DFT results

iron pyroborate (Fe2B2O5) (space group No. 2), using the r2SCAN+U-optimized structure | r2SCANh | calculated least direct gap 2.48 eV [expt.: band gap 3.6 eV (absorption edge from diffuse reflectance)]
indium(III) telluride (In2Te3) (space group No. 44) | r2SCAN | cohesive energy 2.77 eV per atom [expt.: In2Te3 (F-43m): cohesive energy 2.72 eV per atom (heats of formation)]